PBEsol predicts that Sn substituting for Al (site 3 of 3) in In2Al5Sb7 [I-4m2] (1 in 10) has a theoretical widest gap near the Fermi level of 0.360 eV and a theoretical gap between filled and empty levels of 0.000 eV.

PBE0 gives substitutional Mo on the Cd site in chalcopyrite CdGeAs2 [I-42d] (1 in every 8 substituted) a theoretical widest gap near the Fermi level of 0.937 eV and a theoretical gap between filled and empty levels of 0.937 eV. In the lab, undoped CdGeAs2 (I-42d) shows a band gap of 0.57 eV.

RS-DDH gives AsP3 [R3] a theoretical widest gap near the Fermi level of 1.607 eV and a theoretical gap between filled and empty levels of 1.607 eV.

HSE06+D3(BJ) gives Ga11GeSe6S6 [P31m] (dopants on nearby sites) a theoretical widest gap near the Fermi level of 1.172 eV and a theoretical gap between filled and empty levels of 1.172 eV.

BLYP gives LiAlSe2 [I-42d] a theoretical widest gap near the Fermi level of 3.276 eV and a theoretical gap between filled and empty levels of 3.276 eV. Measurements on LiAlSe2 (Pna21) find a band gap of 3.6 eV (powder, optical band gap).

r²SCAN+D3(BJ) gives a neutral Ga-on-In antisite defect (site 2 of 2) in ordered In0.375Ga0.375Al0.25P [P-4] (supercell of 32 atoms) a theoretical widest gap near the Fermi level of 1.891 eV and a theoretical gap between filled and empty levels of 1.891 eV.

TASK gives V substituting for Mo (next to 3 S and 3 Se) in W2Mo2S5Se3 [Cm] (1 in 4) (remark: doubtful: the moment doesn't fit the electron count, so bands are partly filled on this k-mesh) a theoretical widest gap near the Fermi level of 0.412 eV and a theoretical gap between filled and empty levels of 0.000 eV.

HSE06 gives a neutral missing Cs atom in Cs2SrMnBr6 [P-3m1] (supercell of 30 atoms) a theoretical widest gap near the Fermi level of 3.938 eV, a theoretical gap between filled and empty levels of 0.000 eV, a net spin moment of the cell of 14 μB and a largest spin moment on one atom of 4.523 μB.

r²SCAN+D3(BJ) predicts that Al substituting for Sn (site 2 of 3) in Sn3PtS5Se3 [P3m1] (1 in 9) has a theoretical widest gap near the Fermi level of 0.715 eV and a theoretical gap between filled and empty levels of 0.000 eV.

HSE06 gives In5AlP4As2 [Pm] a theoretical widest gap near the Fermi level of 1.333 eV and a theoretical gap between filled and empty levels of 1.333 eV.

r2SCAN predicts that a neutral missing Ba atom in BaHfS3 [R-3c] (supercell of 30 atoms) (remark: doubtful: the moment doesn't fit the electron count, so bands are partly filled on this k-mesh) has a theoretical widest gap near the Fermi level of 1.244 eV and a theoretical gap between filled and empty levels of 0.000 eV.

HSE06 gives La3Ga5SnO14 [P321] a theoretical widest gap near the Fermi level of 5.194 eV and a theoretical gap between filled and empty levels of 5.194 eV. Experimentally, La3Ga5SnO14 (P321) has a band gap of 4.6 eV (langasite family).

r2SCAN gives substitutional Si on the As site in Ga6P4AsSb [Pm] (1 in every 4 substituted) a theoretical widest gap near the Fermi level of 0.685 eV and a theoretical gap between filled and empty levels of 0.000 eV.

HSE06 predicts that substitutional Hf on the vanadium site in tetragonal scheelite BiVO4 [I4_1/a] (1 in every 4 substituted) has a theoretical widest gap near the Fermi level of 2.502 eV and a theoretical gap between filled and empty levels of 0.000 eV.

r²SCANh predicts that a neutral H interstitial in Ba2Ag2SeTeF2 [P4mm] (32-atom cell) has a theoretical widest gap near the Fermi level of 1.529 eV, a theoretical gap between filled and empty levels of 1.529 eV, a net spin moment of the cell of 1 μB and a largest spin moment on one atom of 0.361 μB.

HSE06 gives BaIn2S2Se2 [Cccm] a theoretical widest gap near the Fermi level of 3.011 eV and a theoretical gap between filled and empty levels of 3.011 eV.